First-principles data

## ordered Ga0.4Al0.6 in R-3m, neutral aluminum vacancy (V_{Al}) (next to 9 Al and 3 Ga), 65-atom cell, Al-rich
LDA results
remark: doubtful: it includes the strain energy of another functional's geometry
defect formation energy: 0.55 eV

## Hf2Au3(100) slab in P4/nmm, 5.3 Å film
TM results
remark: doubtful: it includes the strain energy of another functional's geometry
surface energy: 2.30 J/m²

## Mo in Im-3m, Rh substituting for Mo, 1 in 32
r2SCAN results
substitution energy: 0.51 eV

## Ba6Sr8Ni in R-3, (11-20) surface, 11.3 Å film
BEEF-vdW results
work function: 2.54 eV

## LaY3Ag2 in P4/mmm
optPBE-vdW results
density of states within about 0.4 eV of the Fermi level: 1.167 states/eV per atom

## ordered Sn0.25Ge0.25Si0.5O2 in P-4, substitutional nitrogen impurity at the oxygen site (N_{O}) (next to 1 Si), 1 in 16
TASK results
net spin moment of the cell: 1 μB
largest spin moment on one atom: 0.650 μB

## Ba3TaTi2O9 in P-3m1
PBEsol+U results
density of states within about 0.4 eV of the Fermi level: 0.215 states/eV per atom

## ThS2 in Fm-3m
r2SCAN results
volume: 24.8 Å³ per atom
lab value: ThS2 (Pnma): volume 22.29 Å³/atom (diffraction)

## Na2ThAs2(10-11) slab in P-3m1, 13.7 Å film
HSE06 results
mean distance to the nearest neighbour: 2.845 Å
distance between the film's outermost nuclei: 13.00 Å
shortest distance between two atoms: 2.667 Å

## wurtzite-derived BeSiN2, substitutional platinum impurity at the beryllium site (Pt_{Be}), 1 in 8
PBEsol0 results
calculated widest gap near the Fermi level: 2.691 eV
calculated gap between filled and empty levels: 2.198 eV
net spin moment of the cell: 2 μB
largest spin moment on one atom: 0.934 μB

## PbGeAs4Te8 in Cm
r2SCAN+rVV10 results
energy of mixing from GeAs2Te4 and PbAs2Te4 in the R3m structure: -0.062 meV/atom

## Pd2Ni(001) slab in I4/mmm, 16.3 Å film
WC results
calculated band gap: 0.00 eV

## Ca2BiSb(11-20) slab in R3m, 4.9 Å film
LDA results
remark: doubtful: it includes the strain energy of another functional's geometry
surface energy: 0.70 J/m²

## Mo2SSe3 in Pmm2
evGW@r2SCAN results
calculated widest gap near the Fermi level: 1.209 eV
calculated gap between filled and empty levels: 1.209 eV

## TaRu3B in Pm-3m, neutral native tantalum interstitial (Ta_{i}), 40-atom cell, from the pure elements
PBEsol results
defect formation energy: 4.99 eV

## pyrochlore iridate Y2Ir2O7, substitutional antimony impurity at the iridium site (Sb_{Ir}), 1 in 8
optB88-vdW results
remark: doubtful: it includes the strain energy of another functional's geometry
substitution energy: -2.07 eV

## Fe3Co2Pt2Ni5 in Pmm2
r2SCAN results
lattice constant a: 3.593 Å
lattice constant b: 3.653 Å
lattice constant c: 10.80 Å

## K4H3F in Pm-3m, substitutional chlorine impurity at the fluorine site (Cl_{F}), 1 in 4
RS-DDH results
calculated widest gap near the Fermi level: 6.136 eV
calculated gap between filled and empty levels: 6.136 eV

## YZrN2(110) slab in P4/mmm, 7.0 Å film
HSE06 results
density of states within about 0.2 eV of the Fermi level: 0.150 states/eV per atom

## Zr3O in R-3c, (10-10) surface, 8.1 Å film
PBEsol results
density of states within about 0.2 eV of the Fermi level: 0.790 states/eV per atom

## HfGe3Si2N8 in R3m, neutral hafnium-on-germanium antisite defect (Hf_{Ge}), 28-atom cell, from the pure elements
HSE06 results
remark: doubtful: it includes the strain energy of another functional's geometry
defect formation energy: -3.12 eV

## Sr2ZnPAs(110) slab in Cmc2_1, 4.1 Å film
HSE06 results
mean distance to the nearest neighbour: 2.582 Å
distance between the film's outermost nuclei: 3.702 Å
shortest distance between two atoms: 2.328 Å

## Pb4SnTe5(100) slab in Immm, 4.5 Å film
PBEsol results
calculated smallest direct gap: 0.979 eV
lab value: Pb0.8Sn0.2Te (alloy, Fm-3m): band gap 0.21 eV (300 K, p-type, near-surface region, from extrapolation of capacitance curve, electrolyte capacitance-voltage)

## MgPb4Se5(100) slab in C2/m, 12.2 Å film
LDA results
remark: doubtful: it includes the strain energy of another functional's geometry
surface energy: 0.52 J/m²